Computed values

Q: What does PET-OMat-S+D3(BJ) (machine-learned potential) give for a nanosheet of trigonal palladium thiophosphate (Pd3P2S8) (P-3m1) (2 layers thick)?
A: The cleaving energy is 0.5 J/m².

Task: estimate the DFT-PBEsol result for the (110) face of tetragonal Li3Cl2I (I4/mmm) (8.2 Å thick).
Answer: IP 6.4 eV

Q: What does DFT-r2SCAN give for tetragonal SrCu2Sb2 (P4/nmm)?
A: The density of states N(E) averaged over approximately E_F ± 0.2 eV is 0.296 states/eV per atom.

Task: estimate the DFT-r2SCAN result for the (110) surface of IrSn4 (Ccce) (8.5 Å film).
Answer: calculated bandgap energy 0.0 eV
Experiment gives bulk IrSn4 (I41/acd) a band gap of 0 eV (a metal, no gap).

Q: What does DFT-r2SCAN give for the (11-20) surface of CSi3 (P3m1) (11.8 Å film)?
A: The work function Φ is 4.7 eV.

Task: estimate the rVV10 result for the (11-20) face of rhombohedral MgZrN2 (R-3m) (6.4 Å thick).
Answer: electron affinity χ 2.7 eV

Q: What does vdW-DF give for As substituting for S (site 1 of 2) in 4H-SnS2 (P63mc) (1 in 16) (remark: doubtful)?
A: The cell spin magnetic moment is 0.375 Bohr magnetons and the maximum atom-resolved spin moment is 0.169 Bohr magnetons.

Task: estimate the DFT-PBE result for chalcopyrite silver gallium telluride.
Answer: mass density 5.681 g/cm^3, ⟨d_NN⟩ 2.711 Å, lattice parameter along the a axis 6.405 Å, c-axis length 12.34 Å and average distance from Ga to its 4 nearest neighbors 2.681 Å
In experiments on it, the density is 6.05 g/cm³ (chalcopyrite, X-ray) and a = 6.301, c = 11.96 Å (chalcopyrite, 298 K).

Task: estimate the DFT-PBE result for a neutral Zn vacancy in MgZnGe2O6 (Pmc21) (40-atom cell).
Answer: mean radial shift ⟨Δr⟩ of the defect's first neighbours (negative if inward) 0.126 Å and maximum host-atom displacement 0.198 Å

Q: What does PBE+D3 give for Sn replacing As in ilmenite-type lithium metaarsenate (x_Sn = 25%)?
A: The cell spin magnetic moment is 1.001 Bohr magnetons and the maximum atom-resolved spin moment is 0.111 Bohr magnetons.

Q: What does SevenNet-0+D3(BJ) (machine-learned potential) give for orthorhombic PbSn3O8 (Cmmm)?
A: The E_form is -1.6 eV per atom.

Task: estimate the DFT-PBEsol result for AuCuInSn (P3m1) (remark: doubtful: the cell and its end members may not have kept one structure).
Answer: ΔH_mix relative to AuCuSn2 (P-3m1) and AuCuIn2 (P-3m1) -13.33 meV/atom